When Ni2CoTeO6 [R3] is calculated with r2SCAN, the enthalpy of formation is -1.17 eV atom⁻¹.
When TbRu2Ge2 [I4/mmm] is calculated with PBE, the average volume per atom is 18.0 Å^3/atom. In experiments on it, the volume is 17.55 Å³/atom (diffraction).
When NiRuOF6 [Cm] is calculated with r2SCAN+U (remark: the magnetic order is undecided), the highest magnetic moment on any atom is 1.70 μ_B, the μ_0M is 0.09 T and the lowest energy among non-FM spin configurations, referenced to FM is -12 meV per magnetic atom.
We ran r2SCAN on monoclinic Sr3LaP3 [C2, No. 5] and found that its density ρ is 4.19 g/cc, its energy relative to competing phases is 7 meV per atom and its energy of cohesion is 4.22 eV atom⁻¹.